Calculated properties

HfZrCN (space group P4/mmm); optB88-vdW; DOS near EF (about ±0.2 eV) 0.239 states/eV per atom; average vF 8.462 10⁵ m/s
ZrNi6Al (space group P4/mmm); DFT-r2SCAN; DOS near EF (about ±0.2 eV) 0.710 states/eV per atom
CuIn4 (space group Pm-3m); SOGGA (remark: doubtful); DOS near EF (about ±0.2 eV) 0.379 states/eV per atom
Nb3Ru (space group P4/mmm); WC; DOS near EF (about ±0.2 eV) 0.551 states/eV per atom; average vF 5.478 10⁵ m/s
La3YO (space group Pm-3m), external pressure of 1 GPa; DFT-r2SCAN; DOS near EF (about ±0.2 eV) 0.780 states/eV per atom
TaWMo4 (space group Cmmm); DFT (LDA); DOS near EF (about ±0.2 eV) 0.497 states/eV per atom
Ba2N2Br (space group C2/c), -2.4% strain along [100], no Poisson relaxation; N12; DOS near EF (about ±0.2 eV) 0.473 states/eV per atom
NbVMo2 (space group P4/mmm); DFT (LDA); DOS near EF (about ±0.2 eV) 0.633 states/eV per atom; average vF 6.911 10⁵ m/s
Sc3SnO (space group Pm-3m), same cell size and shape as La3SnO; DFT-PBEsol; DOS near EF (about ±0.2 eV) 1.604 states/eV per atom
LuIr4Au (space group F-43m); mBEEF; DOS near EF (about ±0.2 eV) 1.043 states/eV per atom
YTiPdCu (space group F-43m); DFT-HSE06; DOS near EF (about ±0.2 eV) 0.509 states/eV per atom; spin polarization near the Fermi level -0.21 %; highest spin moment of any atom 1.526 μB
SrZn2MgGa (space group I4mm); r2SCAN+SOC; DOS near EF (about ±0.2 eV) 0.443 states/eV per atom
SrRu2S4O2 (space group C2), under biaxial strain of -2% in the (001) plane; MS1; DOS near EF (about ±0.2 eV) 0.534 states/eV per atom
NbPt3 (space group P63/mmc); DFT-HSE06; DOS near EF (about ±0.2 eV) 0.406 states/eV per atom
TiMo7 (space group P4/mmm); vdW-DF3-opt1; DOS near EF (about ±0.2 eV) 0.528 states/eV per atom
zinc-blende cobalt mononitride, uniaxial strain ∥ [110]: -3%; DFT-r2SCAN; DOS near EF (about ±0.2 eV) 0.708 states/eV per atom; average vF 4.953 10⁵ m/s; strain energy 4.443 meV atom⁻¹; uniaxial normal stress (compression negative) -5.195 GPa
PtAgCu2 (space group Cmmm); DFT-r2SCAN; DOS near EF (about ±0.2 eV) 0.282 states/eV per atom; average vF 7.981 10⁵ m/s; orientationally averaged unscreened plasma frequency 6.432 eV; orientationally averaged ρλ figure of merit 10.91 10⁻¹⁶ Ω m²
Sr2MnO3 (space group Immm), uniaxial strain ∥ [010]: +0.5%; DFT (LDA); DOS near EF (about ±0.2 eV) 0.196 states/eV per atom; spin polarization near the Fermi level -29.59 %; highest spin moment of any atom 3.112 μB
AuCu5 (space group P-62m); DFT-HSE06; DOS near EF (about ±0.2 eV) 0.248 states/eV per atom
ferrous oxide (space group P42/mmc); DFT-r2SCAN (remark: not the ground state; doubtful: the cell isn't fully relaxed); DOS near EF (about ±0.2 eV) 0.606 states/eV per atom; average vF 2.253 10⁵ m/s; spin polarization near the Fermi level -50.67 %; highest spin moment of any atom 3.417 μB [observed: FeO (Fm-3m): ordered moment 4.03 μB (for Fe, for the composition Fe₀.₉₉O, at 8 K, by neutron diffraction, on a powder)]
D022 niobium trialuminide (space group I4/mmm), under biaxial strain of -1.6% in the (110) plane; r2SCAN+D3(BJ); DOS near EF (about ±0.2 eV) 0.139 states/eV per atom; strain energy 9.527 meV atom⁻¹; direction-averaged in-plane stress σip (positive for tension) -6.335 GPa
Mg3Sc3Zn2Al (space group P-62m), same cell size and shape as Mg3Y3Zn2Al; DFT-HSE06; DOS near EF (about ±0.2 eV) 0.425 states/eV per atom
WAlC2 (space group P3m1); LAK; DOS near EF (about ±0.2 eV) 0.428 states/eV per atom; average vF 3.042 10⁵ m/s
HfZr2VN4 (space group P2/m), on the lattice of HfZr2TaN4; DFT-PBEsol; DOS near EF (about ±0.2 eV) 0.406 states/eV per atom; spin polarization near the Fermi level 6.34 %; highest spin moment of any atom 1.162 μB